Calculated properties

Zn$_2$PbSe$_4$ (space group I$\bar{4}$) (in the Zn$_2$SnSe$_4$ lattice) was studied in evGW@r2SCAN, where its calculated energy gap equals 0.89 eV.
Within hybrid DFT (HSE06), Zr$_3$TiS$_8$ (space group P$\bar{4}$3m) is found to have a heat of formation of -1.41 eV atom⁻¹.
Within DFT (r2SCAN), In$_5$AlN$_3$As$_3$ (space group P3m1) is found to have a heat of formation of -0.03 eV atom⁻¹.
Sr$_3$Ca$_3$HfO$_8$ (space group C2/m) (uniaxial strain ∥ [001]: -2%) was studied in hybrid DFT (HSE06), where its longest Hf–X distance (X = first-shell neighbor) equals 2.116 Å and its average lateral strain equals 0.459 %.
PtRhCo$_8$ (space group P4/m) was studied in DFT (r2SCAN), where its V/N equals 11.8 Å³/atom.
NbPt$_2$Ni (space group I4/mmm) (in the HfPt$_2$Ni lattice) was studied in DFT (PBEsol), where its density of electronic states g(E) within roughly 0.2 eV on either side of the Fermi level equals 0.511 states/eV per atom, its average Fermi velocity equals 4.186 10⁵ m/s, its Hill-averaged shear modulus G$_H$ equals 103.5 GPa, its Young's modulus E in the Hill approximation equals 268.4 GPa, its single-crystal elastic constant C11 equals 308.3 GPa and its single-crystal elastic constant C12 equals 175.2 GPa.
TiZrPtS$_6$ (space group P3m1) was studied in rev-vdW-DF2 (remark: doubtful: the gap is so narrow that the bands may be crossed or inverted), where its calculated E$_g$ (direct) equals 0.248 eV.
FeCo$_7$ (space group Fm$\bar{3}$m) was studied in LAK, where its magnetization M equals 1.95 μB/atom.
Within PET-OMAD-S (machine-learned potential), Cu$_3$AsS$_4$ (space group Pm) is found to have a V/N of 18.0 Å³/atom. Experiment gives Cu3AsS4 (Pmn21) a volume of 18.27 Å³/atom (diffraction).
Cd4MgS4Te (space group Imm2) was studied in WC (remark: doubtful), where its reciprocal of the direction-averaged inverse hole effective mass equals 0.552 m₀.
87R-silicon carbide (space group R3m) (uniaxial strain ∥ [1$\bar{1}$00]: -0.75%) was studied in DFT (r2SCAN), where its V/N equals 10.3 Å³/atom. In experiments on unstrained SiC (R3m), the volume is 10.34 Å³/atom (diffraction).
UCoGe (space group P6$_3$/mmc) was studied in DFT (LDA), where its density of electronic states g(E) within roughly 0.2 eV on either side of the Fermi level equals 1.678 states/eV per atom, its spin polarisation in the vicinity of the Fermi level equals 46.12 % and its largest local spin magnetic moment μ$_{spin}$ equals 1.008 Bohr magnetons.
MgSiSe$_3$ (space group C2/c) was studied in r2SCAN+rVV10, where its electron effective mass equals 0.27 m₀.
Within TM, Ca2ScBiO6 (space group Fm-3m) is found to have a V/N of 13.8 Å³/atom.
C$_{16}$H$_{12}$O$_2$S$_9$ (space group P$\bar{1}$) was studied in DFT (LDA), where its reciprocal of the direction-averaged inverse hole effective mass equals 3.517 m₀.
SbTlF6 (space group R-3) was studied in DFT (r2SCAN), where its calculated energy gap equals 4.79 eV.
C$_7$H$_{10}$O$_5$ (space group P1) (4 GPa) was studied in PBEsol+D3(BJ), where its calculated E$_g$ (direct) equals 4.637 eV.
Within r2SCAN+D3(BJ), Mg$_2$In$_2$S$_3$Te$_2$ (space group P$\bar{3}$m1) is found to have a V/N of 26.0 Å³/atom.
Mg$_3$ZnPb$_2$S$_4$Se$_2$ (space group P1) was studied in PET-OMAD-S (machine-learned potential), where its lowest zone-center optical phonon frequency (negative if imaginary) equals 42.27 cm^-1.
Pt2Cu4Al (space group C2/m) was studied in DFT (PBEsol), where its ρ equals 12.33 g/cm3, its average nearest-neighbour interatomic distance equals 2.503 Å, its unit-cell edge length a equals 10.89 Å, its unit-cell parameter b equals 2.754 Å, its c-axis lattice parameter equals 6.463 Å and its β (conventional cell) equals 111.0 deg.
Within rVV10, C$_8$H$_4$Cl$_2$N$_2$ (space group C2/c) (1 GPa) is found to have a V/N of 11.2 Å³/atom. In the lab, C8H4Cl2N2 (C2/c) at ambient pressure shows a volume of 12.25 Å³/atom (120 K, diffraction).
Within DFT (r2SCAN), FeTi$_2$Si$_2$ (space group C2/m) is found to have a density of electronic states g(E) within roughly 0.2 eV on either side of the Fermi level of 0.502 states/eV per atom.
Within PET-MAD-S 1.6+D3(BJ) (machine-learned potential), ScB$_4$P$_5$ (space group I$\bar{4}$) is found to have a heat of formation of -0.29 eV atom⁻¹.
Ga4Al3As7 (space group R3) (at 2 GPa) was studied in hybrid DFT (HSE06), where its calculated energy gap equals 2.07 eV.
defect chalcopyrite CdAl2S4 (space group I-4) was studied in DFT (r2SCAN), where its electron effective mass equals 0.29 m₀.
Sr$_2$PtAg (space group R3m) was studied in DFT (PBEsol), where its lowest zone-center optical phonon frequency (negative if imaginary) equals 64.09 cm^-1.
BaIn2B2O7 (space group Cmcm) was studied in DFT (LDA), where its electron effective mass equals 0.43 m₀.
Within r2SCAN+rVV10, ZrSnS$_2$Se$_2$ (space group C2/m) is found to have a V/N of 24.9 Å³/atom.
Within DFT (r2SCAN), Li2AlGaSe4 (space group I-4) is found to have a reciprocal of the direction-averaged inverse hole effective mass of 0.560 m₀ and a median optical excitation energy of 6.404 eV.
Within SCAN, C8H6I4 (space group P-1) (at 3 GPa) is found to have an electron effective mass of 2.32 m₀.
Within MACE-MPA-0 (machine-learned potential), Sc3Te2S2 (space group C2/m) is found to have a heat of formation of -1.61 eV atom⁻¹.
Within DFT (PBEsol), TiNbO4 (space group I-4m2) is found to have a heat of formation of -2.88 eV atom⁻¹.